LiTl4F5 in No. 87 by DFT-HSE06 → theoretical E_g 3.26 eV
Lu2Ni2O7 in No. 227 by r²SCANh → theoretical E_g 1.63 eV
LiScSiO4 in No. 62 by DFT-HSE06 → theoretical E_g 6.66 eV
Co15Cr(TeO3)8F16 in No. 1 by r²SCAN+U → theoretical E_g 1.17 eV
Ba3GeO in Pnma by DFT-HSE06 → theoretical E_g 0.58 eV [experiment: band gap = 0.58 eV (orthorhombic inverse perovskite, ceramic, 300 K, diffuse reflectance)]
TlSmSe2 in No. 166 by DFT-HSE06 (remark: 4f levels left out) → theoretical E_g 1.79 eV
Th2As2S in No. 62 by DFT-HSE06 → theoretical E_g 0.00 eV
Zr3N2F6 in No. 189 by DFT-HSE06 → theoretical E_g 4.38 eV
Lu2Mg3O6 in No. 160 by DFT-r2SCAN → theoretical E_g 2.78 eV
Na16Hg3Te8 in No. 139 by G0W0 with spin-orbit coupling → theoretical E_g 1.81 eV
KNaCaO2 in P-3m1 by DFT-HSE06 → theoretical E_g 0.26 eV
ZrTa3N6 in No. 11 by DFT-HSE06 → theoretical E_g 0.00 eV
Sn4Se3S5 in P3m1 by DFT-HSE06 → theoretical E_g 1.73 eV [experiment: SnS1.25Se0.75 (alloy, P-3m1): optical gap = 1.71 eV (300 K, piezoreflectance)]
half-Heusler HfPtSn by DFT-HSE06 → theoretical E_g 1.23 eV
Sr4La5In5Ta2O24 in No. 1 by DFT-r2SCAN → theoretical E_g 3.52 eV
TaWFeCoGeSi in No. 1 by DFT-r2SCAN → theoretical E_g 0.72 eV
TiO(SO4) in No. 62 by GW (G0W0@r²SCAN) → theoretical E_g 5.83 eV
HfGe7O16 in No. 69 by DFT-HSE06 → theoretical E_g 3.67 eV
La2VO5 in Pnma by DFT-HSE06 → theoretical E_g 2.89 eV
MnIn2 in No. 123 by DFT-r2SCAN → theoretical E_g 0.00 eV
Mg3Ga4Al2Te12 in No. 5 by DFT-HSE06 → theoretical E_g 2.43 eV
Sr2SbO2(PO4) in No. 36 by DFT-HSE06 → theoretical E_g 3.95 eV
Pt2BP7F24 in Pm by HSE06+D3 → theoretical E_g 3.83 eV
TiGeF6 in No. 198 by DFT-r2SCAN → theoretical E_g 3.79 eV
TiWO2(PO4)2 in P21 by r²SCANh → theoretical E_g 1.53 eV
pyrochlore Hg2Ta2O7 by DD-r²SCANH with spin-orbit coupling → theoretical E_g 2.26 eV [experiment: band gap = 1.8 eV (n-type electrode)]
SrMgTe2 in No. 164 by DD-r²SCANH with spin-orbit coupling → theoretical E_g 2.31 eV
Zr(TeO3)2 in P21 by DFT-HSE06 → theoretical E_g 5.25 eV
Ba3SiTeSe4 in No. 130 by DFT-HSE06 → theoretical E_g 2.56 eV
B7C2N7 in No. 8 by DFT-HSE06 → theoretical E_g 2.69 eV
wurtzite InN in P63mc by DFT-HSE06 → theoretical E_g 0.71 eV [experiment: band gap = 0.7 eV (wurtzite, 298 K, approximate)]
Li6CdGe3Te2Se4S4 in No. 5 by DFT-r2SCAN → theoretical E_g 2.12 eV